Calculated properties

Calculations on intermetallic RuNi (P4/nmm) with DFT-PBE yield an average volume per atom of 12.4 Å³/atom.
With PET-MAD-S 1.6 (machine-learned potential), we obtain for MgZn3O4 (magnesium zinc oxide) (Amm2) (-1.2% biaxial strain in the (010) plane) an average volume per atom of 12.2 Å³/atom.
With rev-vdW-DF2, we obtain for Al3B5Sb8 (Imm2) an average volume per atom of 24.6 Å³/atom.
With PBE+D3, we obtain for SnSiO4 (Cmmm) (+0.5% uniaxial strain along [100]) an average volume per atom of 10.3 Å³/atom.
Calculations on K2BaSi4 (Ima2) (-0.75% biaxial strain in the (001) plane) with DFT-PBE yield an average volume per atom of 30.6 Å³/atom.
Calculations on LiCoAs (lithium cobalt arsenide) (P4/nmm) with SevenNet-l3i5 (machine-learned potential) yield an average volume per atom of 14.4 Å³/atom.
With DFT-PBE, we obtain for intermetallic HfZrW2Mo2 (Imm2) an average volume per atom of 18.5 Å³/atom.
Measurements on BaTiO3 (Pm-3m) find a volume of 12.86 Å³/atom (diffraction). With PET-MAD-S 1.6+D3(BJ) (machine-learned potential), we obtain for cubic barium titanate (Pm-3m) an average volume per atom of 12.6 Å³/atom.
In the lab, WSi2 (I4/mmm) shows a volume of 13.48 Å³/atom (diffraction). Calculations on C11b tungsten disilicide with PET-OMAD-S (machine-learned potential) yield an average volume per atom of 13.4 Å³/atom.
Calculations on intermetallic Li3Ag (P6_3/mmc) with DFT-PBEsol yield an average volume per atom of 16.3 Å³/atom.
With DFT-PBEsol, we obtain for BiGaO3 (R-3) an average volume per atom of 14.4 Å³/atom.
With Stillinger-Weber (force field), we obtain for Cd4SSeTe2 (Pm) (+1.2% biaxial strain in the (001) plane) an average volume per atom of 30.4 Å³/atom.
Calculations on ScPb2NbO6 (Pmm2) (-1.6% uniaxial strain along [010]) with MACE-MPA-0 (machine-learned potential) yield an average volume per atom of 14.5 Å³/atom.
Calculations on IrPtCoAl3 (P4mm) (-0.8% uniaxial strain along [100]) with DFT-PBEsol yield an average volume per atom of 13.0 Å³/atom.
Calculations on In2GaAlS6 (Cm) with DFT-PBEsol yield an average volume per atom of 20.7 Å³/atom.
With PET-OMat-S (machine-learned potential), we obtain for MgCuO2 (magnesium copper oxide) (Pmc2_1) an average volume per atom of 12.0 Å³/atom.
Calculations on ScTaAl2As2 (scandium tantalum aluminum arsenide) (F222) with DFT (LDA) yield an average volume per atom of 16.4 Å³/atom.
Calculations on Cd3Ga2SnO8 (cadmium gallium tin oxide) (Cm) with DFT-PBE yield an average volume per atom of 13.4 Å³/atom.
With PET-OMAD-S (machine-learned potential), we obtain for L12 Ni3Ge (Pm-3m) (at 8 GPa) an average volume per atom of 10.5 Å³/atom.
With DFT-r2SCAN, we obtain for MgCd4ZnTe6 (magnesium cadmium zinc telluride) (Cm) (+1% biaxial strain in the (001) plane) an average volume per atom of 34.1 Å³/atom.
With PET-OMat-S (machine-learned potential), we obtain for Li16Nb2N8O (R-3) an average volume per atom of 9.7 Å³/atom.
In the lab, Ba2MgB6O12 (R-3) shows a volume of 11.57 Å³/atom (293 K, diffraction). Calculations on Ba2MgB6O12 (R-3) with SevenNet-0 (machine-learned potential) yield an average volume per atom of 12.0 Å³/atom.
Calculations on AlB2 (P6/mmm) with DFT-r2SCAN yield an average volume per atom of 8.4 Å³/atom.
With DFT-PBE, we obtain for intermetallic TmNiSn4 (Cmmm) an average volume per atom of 23.3 Å³/atom.
Calculations on Cr3MnSe4 (chromium manganese selenide) (P2/m) (+1.2% uniaxial strain along [100]) with PET-OMat-S (machine-learned potential) yield an average volume per atom of 19.4 Å³/atom.
With PBE+D3(BJ), we obtain for Mg2SnTe3 (Immm) an average volume per atom of 28.3 Å³/atom.
With DFT (LDA), we obtain for Cd2ZnCl6 (cadmium zinc chloride) (C2/m) (+1.6% biaxial strain in the (010) plane) an average volume per atom of 22.2 Å³/atom.
Calculations on Hf2TaTiSi4 (hafnium tantalum titanium silicide) (Pm) with DFT-PBEsol yield an average volume per atom of 15.7 Å³/atom.
With DFT-PBE, we obtain for Pb5Zr3Ti2O15 (PZT 60/40) (R3m) (+1.2% biaxial strain in the (0001) plane) an average volume per atom of 14.4 Å³/atom.
With PET-OMAD-S+D3(BJ) (machine-learned potential), we obtain for HfZrCl8 (hafnium zirconium chloride) (P2) (-1.5% biaxial strain in the (001) plane) an average volume per atom of 24.9 Å³/atom.
With MACE-MPA-0 (machine-learned potential), we obtain for MgZn2Se3 (magnesium zinc selenide) (Immm) an average volume per atom of 19.8 Å³/atom.
In experiments on H2SO4 (C2/c), the volume is 11.15 Å³/atom (diffraction). With rev-vdW-DF2, we obtain for H2SO4 (sulfuric acid) (P2_12_12_1) an average volume per atom of 10.3 Å³/atom.